With r2SCAN, we obtain for Ta16SnC8As7 in No. 187 a K0 of 226 GPa.

Calculations on Ba2ZnF6 in No. 139 with r2SCAN yield a K0 of 67 GPa.

With r2SCAN+rVV10, we obtain for Hf2ZrN2 in R-3m a K0 of 220 GPa.

Calculations on NiIrGe2 in No. 26 with r2SCAN yield a K0 of 167 GPa.

Calculations on TaW2B4 in Immm with PBEsol yield a K0 of 345 GPa.

With r2SCAN, we obtain for La5Pb3 in P63/mcm a K0 of 47 GPa.

Measurements on NbSi2 (P6422) find a bulk modulus of 191.5 GPa (single crystal, resonant ultrasound spectroscopy). Calculations on C40 niobium disilicide in No. 181 with r2SCAN yield a K0 of 184 GPa.

Calculations on BiNi2InO6 in No. 146 with r2SCAN+rVV10 yield a K0 of 167 GPa.

Calculations on Ta5W4 in No. 139 with r2SCAN yield a K0 of 245 GPa.

With r2SCAN, we obtain for YSc2S4 in No. 12 a K0 of 67 GPa.

Calculations on Sr12ZnCo5Si12O42 in No. 1 with r2SCAN+U yield a K0 of 97 GPa.

Calculations on CsGdZnTe3 in No. 63 with r2SCAN yield a K0 of 20 GPa.

Calculations on Ta3Te2 in No. 139 with r2SCAN+D4 yield a K0 of 63 GPa.

With r2SCAN, we obtain for ordered Hf1.5Zr2.5N in No. 72 a K0 of 129 GPa.

With r2SCAN, we obtain for SrCa4O5 in R-3m a K0 of 111 GPa.

Calculations on V2Si in No. 62 (treated as non-magnetic) with r2SCAN yield a K0 of 199 GPa.